Crystal; Symmetry; System; Method; Remark; Result; lab value
Zn3InAl6; P1; -; MACE-MPA-0 (machine-learned potential); -; energy of formation 0.1 eV/atom; -
zinc blende Sn0.5Ge0.5; -; (110)-oriented surface, 4.3 Å slab, dangling bonds saturated with H; DFT-PBEsol; -; electron affinity 3.4 eV; -
RuTiO4; Cmmm; (010) surface, 10.0 Å film; DFT-PBE; -; "mean distance to the nearest neighbour 1.922 Å; distance between the film's outermost nuclei 9.204 Å; shortest distance between two atoms 1.822 Å"; -
CuSn4; Ccce; -; PET-OMat-S (machine-learned potential); -; energy of formation 0.0 eV/atom; -
Cu; Fm-3m; (111) surface, 10.3 Å film; BLYP; doubtful: it includes the strain energy of another functional's geometry; surface energy 0.7 J/m2; Cu (Fm-3m): mean surface energy = 1.75 J/m² (in ultra high vacuum or helium)
TiPtSi2; Pmn21; (100)-oriented surface, 5.4 Å thick layer; DFT-PBEsol; doubtful: it includes the strain energy of another functional's geometry; surface energy 2.0 J/m2; -
Al2GeSiO7; Cm; (010)-oriented surface, 11.8 Å thick layer; SCAN; -; calculated band gap 3.6 eV; -
Sr2ZnN2; I4/mmm; Al-for-Zn substitution, 1 out of 5; DFT-PBE; -; "net spin moment of the cell 0.912 μB; largest spin moment on one atom 0.260 μB"; -
AlNbCSi; R3m; neutral Si-on-Al antisite, 28-atom cell, from the pure elements; vdW-DF-cx; doubtful: it includes the strain energy of another functional's geometry; defect formation energy 0.4 eV; -
PtNi5; Cmmm; (100)-oriented surface, 3.6 Å thick layer; DFT-PBE; -; "mean distance to the nearest neighbour 2.417 Å; distance between the film's outermost nuclei 1.892 Å; shortest distance between two atoms 2.379 Å"; -
ordered Hf0.5Ti0.5S2; Pc; -; PET-MAD-S 1.6 (machine-learned potential); -; "shear modulus (Hill average) 45.54 GPa; Young's modulus (Hill average) 118.7 GPa"; -
ordered Sn0.5Ge0.5O2; P21/c; (001)-oriented surface, 5.1 Å thick layer; DFT (LDA); -; electron affinity 6.6 eV; -
Nb; Im-3m; (110) surface, 9.2 Å film; EAM (force field); -; surface energy 2.0 J/m2; Nb (Im-3m): mean surface energy = 2.1 J/m² (high temperature, printed temperature unit doubtful)
ThCr2Si2-type BaRu2As2; -; Si-for-As substitution, with 3.85% silicon; DFT-PBEsol; -; "lattice constant a 4.149 Å; lattice constant c 11.98 Å; mean distance from the doped site to its 4 nearest neighbours 2.334 Å; change in volume per atom -0.281 %"; -
Zn3SSe2; P3m1; (11-20)-oriented surface, 4.0 Å thick layer; DFT-PBE; -; ionization energy 5.9 eV; -
KLi3Nb4O12; R3; -; MACE-MPA-0 (machine-learned potential); -; energy of formation -2.6 eV/atom; -
Bi2O2S; I4/mmm; (100)-oriented surface, 3.8 Å thick layer; DFT-PBEsol; -; surface energy 0.4 J/m2; -
diamond-cubic Ge; Fd-3m; neutral Cu interstitial, 32-atom cell, from the pure elements; r2SCAN+rVV10; doubtful; defect formation energy 2.2 eV; -
TaW3S7Se; P3m1; neutral W vacancy (site 2 of 3), simulation box of 36 atoms; optB88-vdW; -; density of states within about 0.4 eV of the Fermi level 0.276 states/eV per atom; -
ordered Hf0.5Ti0.5MoSi2; C2/m; (100)-oriented surface, 18.8 Å thick layer; DFT-r2SCAN; -; surface energy 2.2 J/m2; -
orthorhombic BaBr2; Pnma; neutral Ba interstitial, 24-atom cell, Br-rich; DFT (LDA); doubtful: it includes the strain energy of another functional's geometry; defect formation energy 9.2 eV; -
CrOCl; -; Se substituting for Cl in a sheet, 12.5% Se; PBE+U; -; "net spin moment of the cell 23 μB; largest spin moment on one atom 2.994 μB"; -
AgCuI2; P21/m; 2D sheet, 1L; PBE+D3; -; ionization energy 5.0 eV; -
Mg5Zn2O7; C2/m; (001)-oriented surface, 13.2 Å thick layer; HSE06@PBE; -; calculated smallest direct gap 4.388 eV; -
Ni2AuSn; Fm-3m; -; DFT-PBEsol; -; "lattice constant a 6.105 Å; density 12.64 g/cm³; mean distance to the nearest neighbour 2.643 Å; shortest distance between two atoms 2.643 Å"; -
Ga5AlAs6; Pm; neutral As vacancy (site 4 of 6), 24-atom cell, μ_i = μ_i(pure element); DFT-PBEsol; doubtful; defect formation energy 2.9 eV; -
Ti2TaWN4; P3m1; O-for-N substitution (next to 3 Ti and 3 W), 1 out of 16; DFT-PBEsol; -; substitution energy -0.5 eV; -
ε-FeSi-type NiSi; -; (001)-oriented surface, 4.5 Å thick layer; DFT-PBEsol; -; density of states within about 0.2 eV of the Fermi level 0.400 states/eV per atom; -
Pd; Fm-3m; -; LDA (VWN); -; density of states within about 0.4 eV of the Fermi level 1.806 states/eV per atom; -
GeC; P-6m2; 2D sheet, 3-layer stack; HSE06@PBE; -; calculated smallest direct gap 2.231 eV; -
Hf2TiSiO8; Imm2; -; DFT-PBE; doubtful: it includes the strain energy of another functional's geometry; energy of formation -3.1 eV/atom; -
ordered Mg0.25Zn0.75O; Pm; N-for-O substitution (site 3 of 4), with 25% nitrogen; vdW-DF-C09; -; "calculated widest gap near the Fermi level 1.147 eV; calculated gap between filled and empty levels 0.000 eV"; Mg0.25Zn0.75O (alloy, wurtzite, P63mc): band gap = 3.8 eV (film, 300 K, optical absorption)